Calculated properties

We ran PET-OMAD-S (machine-learned potential) on monoclinic Al7InP4As2Sb2 [Cm] and found that its mean atomic volume is 23.6 Å^3/atom.
We ran PBEsol on ZnO [F-43m] and found that its mean atomic volume is 11.8 Å^3/atom. In experiments on ZnO (P63mc), the volume is 11.90 Å³/atom (293 K, diffraction).
When rhombohedral GeBiSbTe4 [R3m] is calculated with LDA, the mean atomic volume is 30.4 Å^3/atom.
When rhombohedral HfZrRu2Sb2 [R3m] is calculated with PBEsol, the mean atomic volume is 20.4 Å^3/atom.
We ran SevenNet-0 (machine-learned potential) on NiAs-type chromium(II) telluride and found that its mean atomic volume is 23.3 Å^3/atom. In the lab, it shows a volume of 21.31 Å³/atom (diffraction).
We ran SevenNet-l3i5 (machine-learned potential) on rhombohedral TiHfCN [R3m] and found that its mean atomic volume is 11.1 Å^3/atom.
When YTaO4 [P21] is calculated with PBEsol, the mean atomic volume is 11.6 Å^3/atom. In experiments on YTaO4 (P2/c), the volume is 12.22 Å³/atom (diffraction).
We ran PBEsol on hexagonal La2Zn6Sn3 [P-62m] and found that its mean atomic volume is 21.2 Å^3/atom.
When rhombohedral metallic silver [R-3m] is calculated with PBEsol, the mean atomic volume is 16.6 Å^3/atom. As measured, Ag (Fm-3m) has a volume of 17.05 Å³/atom (293 K, diffraction).
We ran rVV10 on TiSTe [P3m1] and found that its mean atomic volume is 23.9 Å^3/atom.
We ran PBEsol on Nb2CP MAX phase and found that its mean atomic volume is 13.3 Å^3/atom.
We ran PBE+D3(BJ) on cubic ordered Zn0.25Cd0.75Se [P-43m] and found that its mean atomic volume is 26.7 Å^3/atom.